hexagonal LiO, As incorporated on the O sublattice, with 2.78% arsenic by HSEsol → M_tot per cell 1 μ_B, largest local magnetic moment (spin contribution) 0.345 μ_B
orthorhombic HfCrP (Pnma) by DFT-HSE06 → density of states N(E) averaged over approximately EF ± 0.4 eV 0.317 states/eV per atom, spin polarization ratio near the Fermi energy -35.90 %, largest local magnetic moment (spin contribution) 2.916 μ_B
orthorhombic Sr₃PtAl₂InSn₂ (Amm2) by DFT-r2SCAN → cell volume per atom 26.1 Å³ per atom
rutile MgF2 (P42/mnm), O substituting for F, under -1% of biaxial strain in the (001) plane, 1 in 16 by DFT-PBEsol → M_tot per cell 1 μ_B, largest local magnetic moment (spin contribution) 0.714 μ_B
rhombohedral Sc₂SiS(112̄0) surface (R3̄m), slab thickness = 3.7 Å by DFT (LDA) → electron affinity (EA) 4.23 eV
tetragonal CsRbH₂ (P4/mmm), neutral native Cs interstitial, 32-atom supercell, referenced to the pure elements by DFT-r2SCAN → formation enthalpy 4.70 eV
tetragonal Pt₃Cu(110) surface (P4/mmm), slab thickness = 9.7 Å by DFT-HSE06 (remark: doubtful: it includes the strain energy of another functional's geometry) → surface formation energy 1.92 J/m2
tetragonal ZrGeO₄ (P4/nbm) by HISS → cell volume per atom 10.1 Å³ per atom; vs lab value: ZrGeO4 (I41/a): volume = 10.41 Å³/atom (diffraction)